Calculated properties

AuTe2S in Cm, #8 was studied in rVV10, where its electronic density of states near the Fermi level (within about 0.2 eV) equals 0.437 states/eV per atom and its Fermi-surface average of v$_F$ equals 5.506 10⁵ m/s.

Sr$_2$Cu in Pnnm (lattice parameters set to Sr$_2$Au values) was studied in vdW-DF-C09, where its softest optical mode frequency at q = 0 (negative if unstable) equals 18.23 1/cm.

Within hybrid DFT (HSE06), A15 V3Au in Pm-3n (+1.2% biaxial strain in the (001) plane) is found to have a softest optical mode frequency at q = 0 (negative if unstable) of 101.2 1/cm.

Within r2SCAN+SOC, ScGa3Se2Te4 in R3m is found to have a computed band-gap energy of 0.00 eV.

Within PET-OMAD-S (machine-learned potential), W$_3$MoSi$_8$ in P4/mmm is found to have a bulk modulus of 211 GPa.

Within PET-MAD-S 1.6 (machine-learned potential), LaIn in Imma is found to have a ΔH$_f$ of -0.58 eV atom⁻¹.

Within MACE-MPA-0 (machine-learned potential), ScPtNiZn in I-4m2 is found to have a C$_{44}$ of 79.17 GPa, a ν (Hill average) of 0.352, a polycrystalline longitudinal elastic wave velocity v$_l$ of 4.562 km s⁻¹, a transverse sound velocity v$_t$ of the polycrystalline aggregate of 2.179 km s⁻¹ and a θ$_D$ from elastic constants of 295.5 K.

Within DFT (LDA), YTi$_2$Ge$_2$ in I4/mmm is found to have a cell volume per atom of 18.2 Å3/atom.

MgSnTe$_2$ in P3m1 was studied in SevenNet-l3i5 (machine-learned potential), where its ΔH$_f$ equals -0.53 eV atom⁻¹.

Within GFN1-xTB (tight binding), Sn$_2$GeSi$_5$ in P3m1 (-0.8% equibiaxial strain in (0001)) is found to have a cell volume per atom of 24.5 Å3/atom.

Within DFT (r2SCAN), CoAl$_2$ in Fm-3m is found to have a ΔH$_f$ of -0.20 eV atom⁻¹.

NaY2AgSe4 in P2/m (-3% uniaxial strain along [010], other dimensions held) was studied in DFT (PBEsol), where its energy relative to the unstrained structure equals 7.584 meV per atom and its longitudinal stress in uniaxial tension (+) or compression (−) equals -3.514 GPa.

Within hybrid DFT (HSE06), SrCaAg$_2$Cu$_2$Si$_4$ in C222 is found to have a ΔH$_f$ of -0.28 eV atom⁻¹.

Within DFT (r2SCAN), SrPdCuGe2 in I-4m2 (at 16 GPa) (remark: without LO-TO splitting) is found to have a highest optical phonon frequency at Γ of 267 1/cm.

ZrPtPb in F-43m was studied in DFT (PBEsol), where its bulk modulus equals 136 GPa.

Sc$_2$Se$_2$Te in Immm was studied in DFT (r2SCAN), where its ΔH$_f$ equals -1.78 eV atom⁻¹.

Within DFT (r2SCAN), Li3MoS3F3 in R3 is found to have a cell volume per atom of 15.3 Å3/atom.

Within TASK, BaSrCl$_4$ in P4/mmm (1/1 superlattice) is found to have an average electron effective mass of 0.82 m_e.

Within hybrid DFT (HSE06), MgMoN$_2$ in P6$_3$/mmc (shear strain of +6.75% between the [0001] and [11-20] directions) is found to have a computed band-gap energy of 1.20 eV.

LaGaAl$_3$ in I4mm was studied in hybrid DFT (HSE06), where its softest optical mode frequency at q = 0 (negative if unstable) equals 97.44 1/cm.

Zr$_3$InN in Pmmm was studied in SCAN, where its computed band-gap energy equals 0.00 eV.

Within DFT (r2SCAN), Mg2AuAg in Fm-3m (started as Fm-3m) is found to have a unit-cell edge length a of 6.560 Å, a mass density of 8.316 g/cm3, a mean nearest-neighbour (NN) spacing of 2.841 Å and a minimum Au–neighbor distance d$_{min}$ of 2.841 Å.

RbInGeBr$_6$ in P312 was studied in DFT (PBEsol), where its Voigt–Reuss–Hill shear modulus equals 4.33 GPa, its Young's modulus (Voigt–Reuss–Hill average) equals 11.64 GPa, its C$_{11}$ equals 23.98 GPa, its C$_{12}$ equals 14.20 GPa and its C$_{13}$ equals 9.38 GPa.

Zn5CdS2Se4 in P1 was studied in DFT (PBEsol), where its ΔH$_f$ equals -0.69 eV atom⁻¹.

Within r2SCAN+SOC, Ti3LiAl2 in Cmmm is found to have an electronic density of states near the Fermi level (within about 0.2 eV) of 0.929 states/eV per atom.

Hf$_2$ZrTi$_3$N$_6$ in C2/m (ε_[100] = +1.6%, uniaxial) was studied in DFT (r2SCAN), where its electronic density of states near the Fermi level (within about 0.4 eV) equals 0.389 states/eV per atom, its energy relative to the unstrained structure equals 3.259 meV per atom and its longitudinal stress in uniaxial tension (+) or compression (−) equals 6.145 GPa.

CuZnAs in P63mc (+1.6% biaxial strain in the (11-20) plane) was studied in r2SCAN+D4, where its computed band-gap energy equals 0.00 eV.

NaLiGeF$_6$ in P312 was studied in DFT (r2SCAN), where its cell volume per atom equals 11.8 Å3/atom.

NiAl in P2$_1$3 was studied in MVS, where its electronic density of states near the Fermi level (within about 0.2 eV) equals 0.353 states/eV per atom.

Within HISS, PoCl in C2/m is found to have a computed direct band gap of 1.303 eV.

KRbLaYTe$_4$ in P2/m was studied in DFT (PBEsol) (remark: doubtful), where its average electron effective mass equals 0.49 m_e.

Ca$_2$Ta$_2$O$_7$ in Fd-3m (ε_[111] = -4.5%, uniaxial) was studied in DFT (r2SCAN), where its unit-cell edge length a equals 10.35 Å, its mass density equals 6.651 g/cm3, its mean nearest-neighbour (NN) spacing equals 2.028 Å, its shortest O–neighbor distance in the first coordination shell equals 1.931 Å, its maximum first-shell bond length around oxygen equals 2.254 Å and its avg. transverse strain ε$_T$ equals 1.031 %. When unstrained Ca2Ta2O7 (Fd-3m) is measured, a = 10.37 Å (diffraction).